Benchmark for Na2ZnGeO4 (Pc)

Volume: calculated: the RPA on the volume (on PBEsol's orbitals) 13.33 Å³/atom; r²SCANh 13.14 Å³/atom; r²SCAN+rVV10 13.06 Å³/atom; GGA-PBE 13.85 Å³/atom; r²SCAN 13.23 Å³/atom; HSE 13.39 Å³/atom | measured: 13.26 Å³/atom (diffraction)